{"formula": "vuagnatite (CaAlSiO4(OH))", "xc": "r2SCAN", "ΔH_f [eV/atom]": -2.9}
{"formula": "Ta4ZnGa", "sg": "P4/mcc", "xc": "r2SCAN", "ΔH_f [eV/atom]": -0.2}
{"formula": "Li13Cd3", "sg": "Amm2", "xc": "r2SCAN", "ΔH_f [eV/atom]": -0.1}
{"formula": "La2PdGa4Al3", "sg": "P-4m2", "xc": "r2SCAN", "ΔH_f [eV/atom]": -0.6}
{"formula": "Rb6AgCl5", "sg": "C2/m", "xc": "r²SCAN+rVV10", "ΔH_f [eV/atom]": -1.8}
{"formula": "FeNiPd4", "sg": "Cmmm", "xc": "r2SCAN", "ΔH_f [eV/atom]": -0.1}
{"formula": "PmHBr2", "sg": "R3m", "xc": "r²SCAN+rVV10", "ΔH_f [eV/atom]": -1.8}
{"formula": "Sc6As3PS2", "sg": "C2/m", "xc": "r2SCAN", "ΔH_f [eV/atom]": -1.8}
{"formula": "Tl2SrSnCl6", "sg": "R3", "xc": "r²SCAN+rVV10", "ΔH_f [eV/atom]": -1.7}
{"formula": "Ag5Au4Sn", "sg": "P-1", "xc": "r2SCAN", "ΔH_f [eV/atom]": -0.1}
{"formula": "Mn2CuAl3", "sg": "Cmmm", "xc": "r2SCAN", "ΔH_f [eV/atom]": -0.3}
{"formula": "RbLi6OsO6", "sg": "R-3m", "xc": "r2SCAN", "ΔH_f [eV/atom]": -1.9}
{"formula": "LiTaO3", "sg": "Pnma", "xc": "r2SCAN", "ΔH_f [eV/atom]": -2.9, "experiment": "LiTaO3 (rhombohedral, R3c): formation enthalpy = -1416 kJ/mol (powder, 298 K, oxide melt solution calorimetry with thermochemical cycle)"}
{"formula": "Ti2Ta2Ir", "sg": "I4/mmm", "xc": "r2SCAN", "ΔH_f [eV/atom]": -0.4}
{"formula": "SrCaYBiO6", "sg": "P-4n2", "xc": "r2SCAN", "ΔH_f [eV/atom]": -2.6}
{"formula": "YTiNi", "sg": "P4/nmm", "xc": "r2SCAN", "ΔH_f [eV/atom]": -0.3}
{"formula": "La2IrZn2", "sg": "C2/m", "xc": "r2SCAN", "ΔH_f [eV/atom]": -0.5}
{"formula": "C14H11CsO4", "sg": "C2/c", "xc": "r²SCAN+rVV10", "ΔH_f [eV/atom]": -0.4}
{"formula": "Zr2NbFe5B2", "sg": "P4/mbm", "xc": "r2SCAN", "ΔH_f [eV/atom]": -0.2}
{"formula": "Rh4Al21", "sg": "Cmce", "xc": "r2SCAN", "ΔH_f [eV/atom]": -0.5}
{"formula": "Hf2TiCo2Si3", "sg": "Cmcm", "xc": "r2SCAN", "ΔH_f [eV/atom]": -0.8}
{"formula": "ordered In0.5Ga1.5Sn", "sg": "Cmmm", "xc": "r2SCAN", "ΔH_f [eV/atom]": 0.2}